Simulation summary

Crystal & Space group & System & Theory & Result & experiment \\
\hline
monoclinic NiCo3Rh2 & #12 & - & HSE12s & magnetization M 1.66 μB/atom & - \\
tetragonal lithium gallium sulfide (LiGaS2) & #122 & - & hybrid DFT (HSE06) & calculated lowest direct bandgap 4.257 eV & LiGaS2 (orthorhombic Pna21): band gap 4.15 eV (single crystal, optical absorption) \\
cubic CuRu2Ta & #225 & - & PET-OMAD-S (machine-learned potential) & polycrystalline P-wave velocity 5.040 km s⁻¹; polycrystalline transverse sound velocity 2.344 km s⁻¹; Debye temperature ΘD from the average sound velocity 326.5 K & - \\
tetragonal Ti3VC4 & #139 & - & DFT (LDA) & DOS within ~0.2 eV of EF 0.316 states/eV per atom & - \\
monoclinic GaZn2V & #12 & - & PBEsol+DMFT & long-time d-shell moment in the paramagnet (maximum over sites) 0.345 μB; largest instantaneous d-shell magnetic moment 1.971 μB; quasi-particle mass in units of the bare band mass 1.366 & - \\
monoclinic Zn2SnCdTe4 & #12 & +1% (010) biaxial strain & hybrid DFT (HSE06) & calculated band-gap energy 0.00 eV & - \\
tetragonal Al2InP3 & #119 & +3% uniaxial deformation along [001] & hybrid DFT (HSE06) & calculated band-gap energy 2.14 eV & - \\
triclinic InScTeS5 & #1 & - & DFT (PBEsol) & polycrystalline transverse sound velocity 1.584 km s⁻¹; Debye temperature ΘD from the average sound velocity 174.1 K & - \\